Computed values

[PBEsol] monoclinic Sn2SiGeS4Se4 (C2, No. 5): static dielectric constant κ = 10.5
[PBEsol] rhombohedral MgCd3ZnTe5 (R3m, No. 160), (11-20) face, 9.0 Å thick: surface energy per unit area = 0.28 J/m²
[PBEsol] SrCd (Pm-3m), In substituting for Cd, 6.25% In: average DOS within approximately ±0.4 eV of the Fermi level = 0.703 states/eV per atom
[PBEsol] rhombohedral MgInAlO4 (R3m, No. 160), Au_Mg center, 1/4 substitution: net spin magnetic moment per cell = 1 Bohr magnetons, largest on-site spin moment = 0.459 Bohr magnetons
[PBE] monoclinic Co2NiSi6 (C2/m, No. 12), O_i× center, 36-atom cell, chemical potentials of the pure elements: formation energy = -0.67 eV
[PBEsol] LiZn, (111) surface slab, ~14 Å thick: length of lattice vector a = 4.294 Å, average distance from each atom to its closest neighbor = 2.570 Å, thickness d from the bottommost to the topmost atom = 12.66 Å
[r2SCAN+rVV10] tetragonal HfO2, (100) face, 9.0 Å thick: theoretical minimum direct band gap = 3.748 eV [measured: bulk HfO2 (monoclinic, P21/c): smallest direct gap = 5.61 eV (powder, 300 K, diffuse reflectance)]
[r2SCAN] trigonal GaAl2N3 (P-3m1, No. 164), N_i× center, 24-atom cell, chemical potentials of the pure elements: formation energy = 5.38 eV
[r2SCAN] tetragonal Hf2Ge (I4/mcm, No. 140), ε_biaxial = -2%, strain plane (001): average DOS within approximately ±0.4 eV of the Fermi level = 0.426 states/eV per atom
[PBEsol] face-centered cubic Pt: length of lattice vector a = 3.918 Å, ρ_calc = 21.55 g/cm^3, average distance from each atom to its closest neighbor = 2.770 Å, smallest interatomic separation = 2.770 Å [measured: a = 3.916 Å (fcc), density = 21.45 g/cm³ (pure)]
[PBEsol] rhombohedral MnS (R-3m, No. 166), Se_S center, 1/14 substitution: net spin magnetic moment per cell = 0.000 Bohr magnetons, largest on-site spin moment = 3.946 Bohr magnetons
[PBE+D3(BJ)] Mg5ZnO6 (Cmmm), (010) surface, 6.3 Å film: electron affinity (EA) = 1.91 eV